WZrTi₂N₂ [Amm2, no. 38], keeping the HfZrTi₂N₂ lattice | r2SCAN meta-GGA | N(E) within ~0.2 eV of E_F 0.554 states/eV per atom | orientationally averaged unscreened plasma frequency 3.049 eV | ρ_0λ averaged over transport directions 16.55 10⁻¹⁶ Ω m²
TaWTiRu [F-43m], on the lattice of TaWMoRu | DFT (PBEsol) | N(E) within ~0.2 eV of E_F 0.553 states/eV per atom | mean Fermi speed 4.667 10⁵ m/s | Hill shear modulus 81.56 GPa | modulus of elasticity (Hill average) 219.6 GPa | c11 373.6 GPa | c12 170.2 GPa
HfNiGe [F4̄3m, no. 216] | PET-OMAD-S (machine-learned potential) | bulk modulus K 146 GPa
zinc-blende BeSe | GLLB-SC | harmonic average of the effective mass of holes over crystal directions 0.384 m₀
tetragonal CsO₂, +2% (110) biaxial strain | r2SCAN meta-GGA | cell parameter a 4.400 angstrom | unit-cell parameter c 7.385 angstrom | theoretical density 3.831 g/cc | avg. NN distance r_NN 1.896 angstrom | shortest O–neighbor distance in the first coordination shell 1.330 angstrom | longest O–neighbour distance in the first coordination sphere 1.330 angstrom [measured: unstrained CsO2 (I4/mmm): a = 4.459, c = 7.332 Å (290 K, time-of-flight neutron powder diffraction), density 3.77 g/cm³ (292 K, pycnometry in toluene)]
NiAs-type MgSe | DFT-LDA (remark: doubtful: it includes the strain energy of another functional's geometry) | E − E_rocksalt 9.34 meV/atom
Sr₂Sn [Pnma, no. 62] | DFT (PBEsol) | average volume per atom 37 Å^3/atom [measured: volume 37.94 Å³/atom (diffraction)]
chalcopyrite AgInS2 [I-42d] | PET-OMAD-S (machine-learned potential) | frequency of the lowest Γ-point optical mode (negative values denote imaginary frequencies) 34.48 cm^-1
InAl₂As₃ [Imm2, no. 44] | PET-OMAD-S (machine-learned potential) | direction-averaged lattice contribution to the thermal conductivity at 300 K 17.81 W/m-K | direction-averaged lattice contribution to the thermal conductivity at 300 K with every element isotopically pure 17.83 W/m-K
Ni3AgIn2 [P-6m2] | MACE-MPA-0 (machine-learned potential) | enthalpy of formation 0.0 eV/atom
PtCuAl₂ [P4/mmm, no. 123] | DFT (PBEsol) | enthalpy of formation -0.6 eV/atom
GaAlP2 [P-4m2], +3.6% biaxial strain in the (110) plane | r2SCAN meta-GGA | average volume per atom 21 Å^3/atom
ZnGeN₂ [R3̄m, no. 166] | PET-OMAD-S (machine-learned potential) | bulk modulus K 212 GPa
Al4AsSb3 [P-4m2] | PET-MAD-S 1.6 (machine-learned potential) | Hill shear modulus 31.00 GPa | modulus of elasticity (Hill average) 78.14 GPa | c11 100.4 GPa | c12 21.51 GPa | c13 40.52 GPa | c33 82.98 GPa
Al4PN3 [R3m] | r2SCAN meta-GGA | N(E) within ~0.2 eV of E_F 0.090 states/eV per atom
α-Sn | LDA (VWN) (remark: doubtful) | N(E) within ~0.2 eV of E_F 0.079 states/eV per atom